Computed values

According to HSE, Nb2CuZn3 (P63/mmc) has a calculated electronic band gap of 0.0 eV.

At the HISS level, UW3N8 (Pm-3m, no. 221) shows a calculated electronic band gap of 0.0 eV.

According to HSE, SrCoAsO6 (P312, no. 149) has a calculated electronic band gap of 2.0 eV.

According to SCAN, ordered SnS0.5Te0.5 (Pmc2_1, no. 26) has a calculated electronic band gap of 0.4 eV.

According to HSE, a film, in (110) orientation, of Cs2NaScH6 (about 9 Å thick) has a calculated electronic band gap of 3.9 eV.

According to HSE, the La2Rh2Zn (0 0 1) surface (C2/c, no. 15) (7.7 Å film) has a calculated electronic band gap of 0.0 eV.

At the GW (G₀W₀@r2SCAN) level, Ge3SeTe2 (P3m1, no. 156) shows a calculated electronic band gap of 0.6 eV.

According to HSE, the Sc6PAs5 (0 1 0) surface (C2/m, no. 12) (11.4 Å film) has a calculated electronic band gap of 0.0 eV.

At the vdW-DF-cx level, Ta3Pd (Pm-3n) shows a calculated electronic band gap of 0.0 eV.

At the GGA-PBEsol level, the ScNiSn (10-10) surface (P-62m, no. 189) (12.3 Å film) shows a calculated electronic band gap of 0.0 eV.

According to DFT-LDA, Y3Cu2 (Cmmm, no. 65) has a calculated electronic band gap of 0.0 eV.

According to HSE, the (0 0 1) surface plane of plutonium (Pu) (Fddd, no. 70) (10.5 Å film) has a calculated electronic band gap of 0.0 eV. In experiments on bulk Pu (γ, orthorhombic, Fddd), the band gap is 0 eV (metallic, no gap).

According to vdW-DF-cx, FrYS2 (R-3m, no. 166) has a calculated electronic band gap of 2.1 eV.

At the r²SCAN level, the (100) surface of Cu2InGaSe2Te2 (C2) (8.8 Å film) shows a calculated electronic band gap of 0.9 eV.

At the HISS level, a (100) film of Pd7In (about 8 Å thick) shows a calculated electronic band gap of 0.0 eV.

At the r2SCAN+D3(BJ) level, a sheet of Si2Te2I (P-1) (1 layer) shows a calculated electronic band gap of 1.7 eV.

At the HSE level, the (10-10) surface of PtCu2 (P-3m1) (9.2 Å film) shows a calculated electronic band gap of 0.0 eV.

According to PBEsol+DMFT, a 2D form of IrNi3Se8 (P-3m1, no. 164) (1 layer) has a calculated electronic band gap of 0.0 eV.

At the DFT-LDA level, the Rb2PdN2O4Cl2 (1 0 0) surface (Cmce, no. 64) (7.6 Å film) shows a calculated electronic band gap of 2.1 eV.

According to GGA-PBEsol, Sc4AsSeS2 (Cmmm, no. 65) has a calculated electronic band gap of 0.0 eV.

According to HSE, a (100) film of In2Te (about 9 Å thick, with Tl for the outermost In) has a calculated electronic band gap of 0.0 eV.

At the GGA-PBEsol level, Ta3W2Mo2 (Fmmm, no. 69) shows a calculated electronic band gap of 0.0 eV.

At the HSE12 level, the ordered Sc0.5Al0.5N (11-20) surface (P3m1, no. 156) (8.3 Å film) shows a calculated electronic band gap of 3.6 eV.

At the HSE level, TaAl6 (I4/mmm) shows a calculated electronic band gap of 0.0 eV.

At the HSE level, Mn5ZnGa4 (P4/mmm) shows a calculated electronic band gap of 0.0 eV.

At the HSE level, a film, in (100) orientation, of InAl2P2As (about 8 Å thick (on the ordered crystal's own axes)) shows a calculated electronic band gap of 1.9 eV.

At the HSE level, the Sc2GeS (10-10) surface (R-3m, no. 166) (5.4 Å film) shows a calculated electronic band gap of 0.0 eV.

At the HISS level, the Zr2N2O (1 0 0) surface (I4/mmm, no. 139) (6.0 Å film) shows a calculated electronic band gap of 4.0 eV.

At the HISS level, Cd4ZnO5 (R3m) shows a calculated electronic band gap of 1.8 eV. In the lab, Cd0.8Zn0.2O (alloy, Fm-3m) shows an optical gap of 2.52 eV (film, Optical gap).

According to PBEsol+DMFT, Hf4Mn2Fe5Co (C2/m, no. 12) has a calculated electronic band gap of 0.0 eV.

According to r²SCAN, V2OH4 (C2/m, no. 12) has a calculated electronic band gap of 0.0 eV.

At the HSE level, GeCSi6 (Cmm2, no. 35) (remark: doubtful) shows a calculated electronic band gap of 0.4 eV.